Computed values

| crystal | symmetry | case | functional | volume [Å³ per atom] | experiment |
|---|---|---|---|---|---|
| AlGa$_{2}$As$_{2}$Sb | I$\bar{4}$m2, no. 119 | - | MACE-MPA-0 (machine-learned potential) | 25 | - |
| delta-TiH$_{2}$ | Fm$\bar{3}$m, no. 225 | - | PBE | 7 | volume = 7.42 Å³/atom (diffraction) |
| hcp Y | P6$_{3}$/mmc, no. 194 | (11$\bar{2}$0) plane strained biaxially by +1.5% | PBE | 34 | unstrained Y (P63/mmc): volume = 33.79 Å³/atom (diffraction) |
| B3 AlAs | - | - | PBE | 24 | volume = 22.67 Å³/atom (diffraction) |
| wurtzite CdSe | - | - | MACE-MPA-0 (machine-learned potential) | 30 | volume = 28.05 Å³/atom (diffraction) |
| Zn$_{2}$CdSe$_{2}$Te | P3m1, no. 156 | - | Stillinger-Weber (force field) | 26 | - |
| PbGe3O8 | Immm | - | PBEsol | 11 | - |
| ordered Zr$_{0.5}$Hf$_{0.5}$C | P$\bar{6}$m2, no. 187 | - | PBEsol | 12 | - |
| C15 ZrV2 | Fd-3m | - | r²SCAN | 16 | volume = 17.09 Å³/atom (diffraction) |
| CsCl-type CdSr | - | - | PBEsol | 32 | volume = 32.07 Å³/atom (diffraction) |
| rock salt NaF | Fm$\bar{3}$m, no. 225 | - | PET-OMAD-S+D3(BJ) (machine-learned potential) | 12 | volume = 12.49 Å³/atom (341 K, diffraction) |
| AlTi$_{2}$C MAX phase | P6$_{3}$/mmc, no. 194 | P = 5 GPa | PBEsol | 13 | - |
| rock salt ScN | - | - | PBEsol | 11 | volume = 10.94 Å³/atom (diffraction) |
| A15 PtV$_{3}$ | Pm$\bar{3}$n, no. 223 | - | SevenNet-0 (machine-learned potential) | 14 | volume = 13.89 Å³/atom (diffraction) |
| sphalerite (ZnS) | - | ε_[111] = +1.5%, uniaxial | MACE-MPA-0 (machine-learned potential) | 20 | unstrained ZnS (F-43m): volume = 19.84 Å³/atom (diffraction) |
| zinc blende ZnTe | - | P = 2 GPa | PBEsol | 27 | ZnTe (F-43m) at ambient pressure: volume = 28.22 Å³/atom (diffraction) |
| K$_{4}$H$_{3}$Br | Pm$\bar{3}$m, no. 221 | - | PBEsol | 28 | - |
| MgZnO2 | P4/mmm | - | rigid-ion Morse (force field) | 9 | - |
| α-Sn | Fd-3m | at 2 GPa | PET-OMat-S (machine-learned potential) | 35 | Sn (Fd-3m) at ambient pressure: volume = 34.19 Å³/atom (diffraction) |
| rhombohedral Al$_{4}$C$_{3}$ | - | ε_[0001] = +2.4%, uniaxial | r²SCAN | 12 | unstrained Al4C3 (R-3m): volume = 11.42 Å³/atom (diffraction) |
| NbRuCN | R3m, no. 160 | - | PET-OMat-S (machine-learned potential) | 11 | - |
| zinc blende SiC | - | ε_[110] = +0.8%, uniaxial | GFN1-xTB (tight binding) | 11 | unstrained SiC (F-43m): volume = 10.35 Å³/atom (diffraction) |
| ordered Mg$_{0.5}$Zn$_{0.5}$Te | P$\bar{4}$m2, no. 115 | (001) plane strained biaxially by -1.5% | PBEsol | 30 | - |
| B2 CoAl | Pm-3m | - | PBEsol | 11 | - |
| Al$_{2}$InAs$_{3}$ | I$\bar{4}$m2, no. 119 | - | PET-OMat-S+D3(BJ) (machine-learned potential) | 25 | - |
| AlB$_{3}$N$_{4}$ | P$\bar{4}$3m, no. 215 | - | MACE-MPA-0 (machine-learned potential) | 7 | - |
| anti-NiAs-type NbN | - | (0001) plane strained biaxially by +1% | r²SCAN | 11 | unstrained NbN (P63/mmc): volume = 10.55 Å³/atom (diffraction) |
| rutile RhO$_{2}$ | - | - | LDA | 10 | - |
| cubic CdTe | - | - | r²SCAN | 35 | volume = 34.01 Å³/atom (diffraction) |
| zinc blende BeSe | - | P = 12 GPa | GFN1-xTB (tight binding) | 15 | - |
| ZnK₄As₂ | #166 | - | PBEsol | 35 | volume = 36.67 Å³/atom (293 K, diffraction) |
| rock-salt TiN | Fm-3m | - | RPBE | 10 | volume = 9.51 Å³/atom (diffraction) |